Q: What does LDA give for In5Ga2SbN8 (P3m1)?
A: The D(E) averaged from about 0.4 eV below to about 0.4 eV above E_F is 0.128 states/eV per atom.

Q: What does r²SCAN give for NiPt3S4 (Fmmm)?
A: The E_f is -0.5 eV per atom.

Task: estimate the PBEsol+DMFT result for NbWZr2S8 (P3m1, no. 156) (at 1 GPa).
Answer: largest long-lived d-shell local moment in the paramagnetic state 0.271 Bohr magnetons, largest instantaneous d-shell magnetic moment 1.695 Bohr magnetons and quasiparticle mass enhancement 1/Z 1.177

Q: What does GGA-PBEsol give for MgAlAsSe (R3m, no. 160)?
A: The electron effective mass m* is 0.12 m_0.

Task: estimate the GGA-PBEsol result for Ag5Cu3 (I4mm, no. 107) (remark: doubtful).
Answer: modulus of rigidity (Hill average) 37.29 GPa, aggregate Young's modulus Y (VRH) 102.3 GPa, VRH Poisson's ratio 0.371, aggregate compressional wave velocity V_P 4.207 km s⁻¹, v_t (polycrystal) 1.903 km s⁻¹ and Θ_D (elastic) 260.7 K

Q: What does PET-OMAD-S (machine-learned potential) give for Ta4W2Mo3 (P-3m1)?
A: The C44 is 84.70 GPa, the VRH Poisson's ratio is 0.350, the aggregate compressional wave velocity V_P is 4.605 km s⁻¹, the v_t (polycrystal) is 2.210 km s⁻¹ and the Θ_D (elastic) is 291.6 K.

Q: What does HSE give for PtFe4Ni3 (C2, no. 5)?
A: The net spin moment is 1.9 μ_B/atom.

Task: estimate the r2SCAN+D3(BJ) result for ordered TaTe1.75S0.25 (Pm, no. 6) (+1.5% biaxial strain in the (001) plane).
Answer: D(E) averaged from about 0.4 eV below to about 0.4 eV above E_F 0.506 states/eV per atom, strain energy 5.269 meV atom⁻¹ and direction-averaged in-plane stress σ_ip (positive for tension) 2.110 GPa

Q: What does HSE give for PuRh3 (Pm-3m, no. 221) (+2.4% biaxial strain in the (111) plane) (remark: doubtful: the cells may be in different spin or electronic states, so their differences needn't come from the stated change)?
A: The mean atomic volume is 16 Å3/atom.
Experiment gives unstrained PuRh3 (Pm-3m) a volume of 16.51 Å³/atom (diffraction).

Task: estimate the N12 result for Sc2IrCo (P4/mmm, no. 123).
Answer: net spin moment 0.1 μ_B/atom

Task: estimate the BEEF-vdW result for Pd8Sn2Bi (C2/m, no. 12).
Answer: D(E) averaged from about 0.4 eV below to about 0.4 eV above E_F 0.449 states/eV per atom

Q: What does LDA give for NaCl-type ZnPo?
A: The E_f is 0.1 eV per atom.

Task: estimate the MACE-MPA-0 (machine-learned potential) result for G-phase MnAl12 (+0.75% uniaxial strain along [111]).
Answer: mean atomic volume 16 Å3/atom

Q: What does GGA-PBEsol give for ScAg5As (P4/mmm, no. 123)?
A: The bulk modulus is 95 GPa.

Task: estimate the SevenNet-l3i5 (machine-learned potential) result for ordered Sn0.5Ge0.5Te (P4/mmm, no. 123).
Answer: bulk modulus 46 GPa

Q: What does HSE give for CoPtPd2 (Pmmm, no. 47)?
A: The D(E) averaged from about 0.2 eV below to about 0.2 eV above E_F is 0.455 states/eV per atom, the spin polarisation in the vicinity of the Fermi level is -43.10 %, the modulus of rigidity (Hill average) is 58.22 GPa, the aggregate Young's modulus Y (VRH) is 157.8 GPa, the maximum local spin moment is 2.548 Bohr magnetons and the VRH Poisson's ratio is 0.355.